CMo2 in P-3m1 (+0.75% biaxial strain in the (10-10) plane) was studied in DFT-r2SCAN, where its calculated energy gap equals 0.00 eV. In experiments on unstrained CMo2 (hexagonal, L'3 type, P63/mmc), the band gap is 0 eV (a metal, no gap).
InGa in P-6m2 was studied in WC, where its calculated energy gap equals 0.00 eV.
YNiSi in P63/mmc was studied in DFT-PBEsol, where its calculated energy gap equals 0.00 eV.
HfSe2 in Pbca, #61 was studied in DD-RSH-CAM, where its calculated energy gap equals 1.49 eV. When HfSe2 (P-3m1) is measured, the band gap is 1.24 eV (300 K, transmittance and thermoreflectance).
Within DFT-HSE06, ordered Cd0.4Zn0.6Se in R3m, #160 (constrained to the Cd2Zn3S5 lattice) is found to have a calculated energy gap of 2.08 eV.
ordered AlSb0.5As0.5 in P4/mmm, #123 (ε_[110] = +2.4%, uniaxial) was studied in DFT-HSE06, where its calculated energy gap equals 0.00 eV.
ordered Mg0.4Cd0.4Hg0.2Te in R3m, #160 ((0001) in-plane biaxial strain of -1.2%) was studied in DFT-HSE06, where its calculated energy gap equals 1.33 eV.
hexagonal diamond Si (ε_biax = +1.5% in the (0001) plane, all other strains zero) was studied in DFT (LDA), where its calculated energy gap equals 0.29 eV. When unstrained Si (4H, P63/mmc) is measured, the optical gap is 1.2 eV (single crystal).